crystal & symmetry & case & theory & remark & result & observed \\
\hline
ordered In$_{0.75}$Al$_{0.25}$P & #166 & - & HSE06 & - & calculated bandgap energy 0.0 eV & In0.75Al0.25P (alloy, P63mc): band gap 2.05 eV (nanostructure, 300 K, cathodoluminescence) \\
FeCo3 & R-3m & - & HISS & - & calculated bandgap energy 0.0 eV & - \\
Sr$_2$NiTeO$_6$ & #87 & neutral vacant strontium site (VSr), simulation box of 30 atoms & HSEsol & not the ground state; doubtful: the moment doesn't fit the electron count, so bands are partly filled on this k-mesh & calculated max. energy gap near E$_F$ 2.178 eV; calculated HOMO-LUMO gap 0.000 eV; net spin magnetization integrated over the cell 6.503 Bohr magnetons; largest atomic spin magnetic moment 1.743 Bohr magnetons & undoped Sr2NiTeO6 (C2/m): band gap 3.97 eV (powder, diffuse reflectance) \\
Pd$_4$Ni$_5$ & #139 & neutral vacant palladium site (VPd), simulation box of 27 atoms & PBEsol & - & average outward relaxation of the first-neighbor shell around the defect -0.047 Å; largest host-atom relaxation distance 0.142 Å & - \\